{"formula": "γ-Si3N4", "observed": "formation enthalpy = -776 kJ/mol (powder, oxide melt drop solution calorimetry)", "xc": "revPBE+D3", "ΔE_f [eV/atom]": -1.12}
{"formula": "Tl2O", "sg": "R-3m", "observed": "formation enthalpy = -178 kJ/mol, or -0.615 eV/atom (hexagonal, 298 K)", "xc": "BEEF-vdW, with its ensemble's spread", "ΔE_f [eV/atom]": -0.62}
{"formula": "PrLuSe3", "sg": "Cmcm", "xc": "rev-vdW-DF2", "ΔE_f [eV/atom]": -1.90}
{"formula": "FeSi-type OsSi", "observed": "formation enthalpy = -65.2 kJ/mol, or -0.338 eV/atom (298 K)", "xc": "r2SCAN+D4", "ΔE_f [eV/atom]": -0.40}